Calculated properties

Compound; Symmetry; Case; Functional; Remark; Computed bandgap energy [eV]; experimental value
cubic perovskite YAlO3; -; -; DFT-HSE06; -; 4.40; -
monoclinic KC2N2Br; C2/m, #12; -; DFT-PBEsol; -; 5.34; -
trigonal HgBe2S2Te; P3m1, #156; -; DFT-HSE06; -; 0.00; -
orthorhombic Zn3SSe2; Immm, #71; -; DFT-PBEsol; -; 0.00; -
ZrGe2S2Se4; C2; on the lattice of ZrHf2S2Se4; DFT-HSE06; doubtful; 0.46; -
trigonal Sc5YO9; P31m, #157; -; DFT-HSE06; -; 5.23; -
rhombohedral In3AlP3Sb; R3m, #160; -; vdW-DF2; -; 0.00; -
tetragonal Rb2MnI4; I4/mmm, #139; -1.5% biaxial strain in the (001) plane; DFT-HSE06; -; 3.62; -
tetragonal MgLi2SnSe4; I-4, #82; -; rSCAN; -; 2.26; MgLi2SnSe4 (orthorhombic diamond-like, Pmn21): band gap 2.62 eV (powder, 300 K, UV-vis-NIR diffuse reflectance)
monoclinic ordered In0.25Al0.75As; Cm, #8; -; DFT-r2SCAN; -; 1.68; -
AgBSe2; Cc; at 4 GPa; N12-SX; -; 1.88; -
orthorhombic SnS; Cmc21, #36; at 4 GPa; r²SCAN+rVV10; -; 0.38; SnS (orthorhombic, Pnma) at ambient pressure: band gap 1.1 eV (approximate)
trigonal B2NP; P3m1, #156; +1% biaxial strain in the (10-10) plane; optB88-vdW; -; 0.68; -
AgCd2InS4; I-42m; -3% biaxial strain in the (001) plane; DFT-HSE06; -; 1.78; -
orthorhombic In2TiO5; Cmcm, #63; -; vdW-DF-C09; -; 2.56; -
cubic Li3N; Pm-3m, #221; +2% uniaxial strain along [001]; vdW-DF-cx; -; 0.73; unstrained Li3N (hexagonal alpha-Li3N, P6/mmm): band gap 2.18 eV (single crystal, optical measurement)